Simulation summary

ordered Mg0.4Zn0.6Te (Imm2); PBEsol; volume per atom 30.0 Å^3/atom
Ni3Sn (P63/mmc), -0.8% biaxial strain in the (10-10) plane; PBEsol; volume per atom 12.3 Å^3/atom; vs expt.: unstrained Ni3Sn (P63/mmc): volume 12.89 Å³/atom (diffraction)
Sc2InAl3N6 (P-3m1), +1.6% biaxial strain in the (0001) plane; PBEsol; elastic strain energy 8.175 meV atom⁻¹; average in-plane normal stress (+ tensile, − compressive) 8.195 GPa
Cu2ZrBi2 (P-3m1); PBEsol; volume per atom 22.8 Å^3/atom
K2NaIrH6 (Fm-3m); r2SCAN+D3(BJ); E_form -0.48 eV atom⁻¹
Pb2MgSnTe4 (P4mm); PET-OMat-S (machine-learned potential) (remark: without LO-TO splitting); top zone-centre optical mode 184 cm-1
TiRu4Pt (F-43m); SCAN+rVV10; volume per atom 14.7 Å^3/atom
B2 PdAl; PBEsol (remark: without LO-TO splitting); top zone-centre optical mode 239 cm-1